LAK run on cubic LaFeO3 [Pm-3m], at 6 GPa (remark: doubtful) finished: largest on-site spin moment = 4.063 μ_B [experimental value: LaFeO3 (orthorhombic perovskite, Pnma) at ambient pressure: ordered moment 4.6 μB (for Fe)]